Y5SbAs4 (space group Immm, No. 71) by DFT (PBEsol) (remark: without LO-TO splitting) → highest zone-center phonon frequency 226 cm⁻¹
PdLaP (space group P6_3/mmc, No. 194) by r2SCAN meta-GGA (remark: without LO-TO splitting) → highest zone-center phonon frequency 268 cm⁻¹
BeCu2SnSeS3 (space group P1) by DFT (PBEsol) (remark: without LO-TO splitting) → highest zone-center phonon frequency 518 cm⁻¹
AuGaIn2O6 (space group P-1, No. 2), on the lattice of ScIn2AuO6 by r2SCAN meta-GGA (remark: without LO-TO splitting) → highest zone-center phonon frequency 630 cm⁻¹
Ba4SbICl4 (space group Cm, No. 8), +1% uniaxial strain along [010] by DFT (PBEsol) (remark: without LO-TO splitting) → highest zone-center phonon frequency 187 cm⁻¹
IrCoLaGe2 (space group I-4m2, No. 119) by DFT (PBEsol) (remark: without LO-TO splitting) → highest zone-center phonon frequency 269 cm⁻¹
wurtzite beryllium telluride by DFT (PBEsol) (remark: without LO-TO splitting) → highest zone-center phonon frequency 512 cm⁻¹ [expt.: BeTe (F-43m): highest zone-centre phonon 461 cm⁻¹ (film, Raman scattering)]
GaNaSiO4 (space group I-4, No. 82) by MACE-MPA-0 (machine-learned potential) (remark: without LO-TO splitting) → highest zone-center phonon frequency 885 cm⁻¹